Crystal & Symmetry & Case & Theory & Remark & Result & observed \\
\hline
TaVSe5 & Pm & at 2 GPa & DFT-PBE & - & magnetization M 0.09 μB/atom & - \\
NaNbO3 & Amm2 & -3% uniaxial strain along [010], other dimensions held & DFT-PBEsol & doubtful & hole effective mass mh* harmonically averaged over directions 1.582 mₑ & - \\
Ga2Al2N3P & Cm, no. 8 & +2.4% uniaxial strain along [010] & DFT-PBE & - & DOS within ~0.2 eV of EF 0.012 states/eV per atom; strain energy per atom 4.683 meV per atom; stress along the uniaxial loading direction (positive for tension) 4.747 GPa & - \\
CrVO3 & R3c, no. 161 & +4.5% shear strain between [1-100] and [11-20] & DFT-r2SCAN & - & magnetization M 0.20 μB/atom & - \\
ordered Hf0.125Ti0.875Si0.875Ge0.125 & Pm, no. 6 & +4.5% biaxial strain in the (001) plane, other dimensions held & DFT-PBE & - & DOS within ~0.4 eV of EF 0.486 states/eV per atom & - \\
LaSbFe2O6 & R32 & - & DFT-PBE & - & DOS within ~0.2 eV of EF 0.516 states/eV per atom; spin polarization near the Fermi level -59.07 %; maximum site-projected spin moment 2.821 μB & - \\
trigonal tellurium & - & +2% uniaxial strain along [11-20] & PBE+D3 & without LO-TO splitting & highest optical phonon frequency at Γ 128 cm-1 & unstrained Te (crystalline tellurium, P3121): highest zone-centre phonon 142 cm⁻¹ (Raman scattering) \\
Rb2SnO2 & P212121 & -1.5% biaxial strain in the (001) plane & rVV10 & - & calculated energy gap 2.10 eV & - \\
L12 ScIr3 & Pm-3m & on the lattice of ScPt3 & PET-OMat-S (machine-learned potential) & - & min. optical phonon freq. at Γ (imag. as negative) 92.55 cm-1 & - \\
CoZnO2 & P3m1 & - & rigid-ion Morse (force field) & not the ground state; without LO-TO splitting & highest optical phonon frequency at Γ 634 cm-1 & - \\
ordered ZnSn0.5Ge0.5O3 & R3, no. 146 & - & SevenNet-0 (machine-learned potential) & - & isotropic shear modulus μ (Hill approximation) 74.88 GPa; Hill-averaged Young's modulus 197.7 GPa; elastic modulus C11 312.9 GPa; elastic modulus C12 153.6 GPa; elastic modulus C13 118.6 GPa; elastic modulus C33 257.6 GPa & - \\
Al4Se3S & P3m1 & +0.8% biaxial strain in the (0001) plane & PET-MAD-S 1.6+D3(BJ) (machine-learned potential) & - & mean atomic volume 24.4 Å3/atom & - \\
auricupride (AuCu3) & - & - & AM05 & - & mean atomic volume 12.7 Å3/atom & volume 13.08 Å³/atom (diffraction) \\
rock-salt tin selenide & Fm-3m, no. 225 & - & DFT-PBEsol & - & lattice parameter a 5.942 Å; density 6.258 g/cm3; nearest-neighbor distance averaged over all atoms 2.971 Å & a = 6.02 Å (halite, 298 K); SnSe (orthorhombic, Pnma): density 6.19 g/cm³ \\
HS & Fm-3m & - & DFT (LDA) & - & formation energy 0.77 eV/atom & - \\
rock-salt scandium nitride & Fm-3m, no. 225 & +3.6% biaxial strain in the (001) plane & r²SCANh & - & calculated lowest direct band-gap energy E_dir 2.004 eV & unstrained ScN (rock-salt, Fm-3m): smallest direct gap 2.1 eV \\